Simulation summary

## CrTiC₂ (space group P4/mmm)
PBE results
remark: not the ground state
formation energy: -0.34 eV per atom

## GaHg₂AgO₄ (space group P2/m)
PBE results
remark: doubtful: it includes the strain energy of another functional's geometry
formation energy: -0.61 eV per atom

## TaGaAs₂Br₂ (space group Pm)
PET-MAD-S 1.6+D3(BJ) (machine-learned potential) results
formation energy: -0.50 eV per atom

## SnCdSeTe (space group P3m1)
PBE results
remark: doubtful: it includes the strain energy of another functional's geometry
formation energy: -0.34 eV per atom

## W2Hf2SeSTe6 (space group Pm)
MACE-MPA-0 (machine-learned potential) results
remark: doubtful: it includes the strain energy of another functional's geometry
formation energy: -0.49 eV per atom

## Ti₂ZrHfO₈ (space group I4̄)
PBE results
formation energy: -3.26 eV per atom

## Sn₄GePb₃ (space group Pm)
LAK results
remark: doubtful: it includes the strain energy of another functional's geometry
formation energy: 0.10 eV per atom

## Ga₃InTe₄ (space group P3m1)
LDA results
remark: doubtful: it includes the strain energy of another functional's geometry
formation energy: -0.29 eV per atom

## Sn₂Cd₂Ti₂Zr (space group Fmmm)
LDA results
formation energy: -0.23 eV per atom

## Sn₂ScCuO₆ (space group R3)
AM05 results
remark: doubtful: it includes the strain energy of another functional's geometry
formation energy: -1.80 eV per atom

## CoK₂O₂ (space group P2₁/c)
PBE+U results
formation energy: -1.45 eV per atom

## 2H-SiC (space group P6₃mc), initial structure: wurtzite
vdW-DF-cx results
remark: doubtful: it includes the strain energy of another functional's geometry
formation energy: -0.24 eV per atom
experiment: SiC (phase not stated): formation enthalpy -0.3383 eV/atom (298.15 K)

## Al₂GaIn₅N₆Sb₂ (space group Pm)
r2SCAN results
formation energy: -0.39 eV per atom

## BiNbLi₂O₆ (space group R3̄)
SevenNet-0 (machine-learned potential) results
formation energy: -1.83 eV per atom

## 6R-TaS₂, R3m starting geometry (form 2)
optB88-vdW results
remark: doubtful: it includes the strain energy of another functional's geometry
formation energy: -1.28 eV per atom
experiment: TaS2 (P63/mmc): formation enthalpy -354 kJ/mol (powder, Kubaschewski's thermochemical tables)

## AlInPAs (space group R3m)
PBEsol results
formation energy: -0.34 eV per atom

## TaZrV2Si4 (space group Pmm2)
PET-OMat-S (machine-learned potential) results
formation energy: -0.33 eV per atom

## spinel Cr₂FeS₄ (space group Fd3̄m)
MACE-MPA-0 (machine-learned potential) results
formation energy: -0.55 eV per atom
experiment: formation enthalpy -488 kJ/mol (at 298 K, by galvanic cell measurements)

## GeSi5N8 (space group R-3m)
SevenNet-l3i5+D3(BJ) (machine-learned potential) results
formation energy: -0.96 eV per atom

## Re₂NbTa (space group C2/m)
SevenNet-0 (machine-learned potential) results
formation energy: -0.19 eV per atom

## Sb₄N₅ (space group I4/m)
PET-OMat-S (machine-learned potential) results
formation energy: 0.76 eV per atom

## NaRbH₂O₂ (space group Pm)
PBE results
formation energy: -1.26 eV per atom

## cubic GaV₄S₈
WC results
remark: doubtful: it includes the strain energy of another functional's geometry
formation energy: -1.08 eV per atom

## Nb₃Ta₃C₄ (space group P3m1)
PBE results
remark: doubtful: it includes the strain energy of another functional's geometry
formation energy: -0.39 eV per atom

## NbVO₄ (space group P4̄2₁m), FM spin arrangement
PBEsol results
formation energy: -2.62 eV per atom

## PbSb₂Nb₂O₉ (space group I4/mmm)
MACE-MPA-0+D3(BJ) (machine-learned potential) results
formation energy: -2.04 eV per atom

## Ag₃BSe₃ (space group R3̄c)
BLYP results
remark: doubtful: it includes the strain energy of another functional's geometry
formation energy: -0.10 eV per atom

## In₂Ni₇K₄ (space group R3̄m)
PBE results
formation energy: 0.38 eV per atom

## TlSbI₄ (space group Cmmm)
revPBE+D3(BJ) results
formation energy: -0.69 eV per atom

## AuAsSn₂O₆ (space group Pmm2)
PBEsol results
formation energy: -1.03 eV per atom

## Sn₃Ge₃Si₂ (space group P3m1)
PET-OMat-S (machine-learned potential) results
formation energy: 0.14 eV per atom

## AgScSTe (space group Pmm2)
PET-OMAD-S (machine-learned potential) results
formation energy: -0.94 eV per atom